First-principles data

rock-salt NbC (space group Fm-3m) was studied in DFT-PBEsol (remark: without LO-TO splitting), where its highest phonon wavenumber at q = 0 (without LO–TO splitting) equals 543 1/cm. Experimentally, it has a zone-centre TO phonon of 17 THz (zone-centre optical mode, TO and LO not distinguished).
InS (space group P63/mmc, No. 194) was studied in r2SCAN+D3(BJ) (remark: without LO-TO splitting), where its highest phonon wavenumber at q = 0 (without LO–TO splitting) equals 298 1/cm. When InS (Pnnm) is measured, the highest zone-centre phonon is 317.6 cm⁻¹ (single crystal, 300 K, Raman scattering).
Within MACE-MPA-0 (machine-learned potential), SnTi5N8 (space group R-3m, No. 166) (remark: without LO-TO splitting) is found to have a highest phonon wavenumber at q = 0 (without LO–TO splitting) of 714 1/cm.
Mg2HgSeTe2 (space group I-4m2) (+1.2% biaxial strain in the (001) plane) was studied in DFT-PBEsol (remark: without LO-TO splitting), where its highest phonon wavenumber at q = 0 (without LO–TO splitting) equals 264 1/cm.
Within PET-OMat-S (machine-learned potential), InGaAlAs3 (space group P3m1) (remark: without LO-TO splitting) is found to have a highest phonon wavenumber at q = 0 (without LO–TO splitting) of 345 1/cm.
Within DFT-PBEsol, CoRu (space group P4/mmm, No. 123) (remark: without LO-TO splitting) is found to have a highest phonon wavenumber at q = 0 (without LO–TO splitting) of 216 1/cm.
Within SevenNet-0 (machine-learned potential), Ru2PtAgAl2 (space group P4mm, No. 99) (remark: doubtful: it relaxed to a cell whose proportions differ from the given one's by over 8%; without LO-TO splitting) is found to have a highest phonon wavenumber at q = 0 (without LO–TO splitting) of 362 1/cm.
Cd2SSe (space group R3m, No. 160) was studied in Stillinger-Weber (force field) (remark: without LO-TO splitting), where its highest phonon wavenumber at q = 0 (without LO–TO splitting) equals 363 1/cm.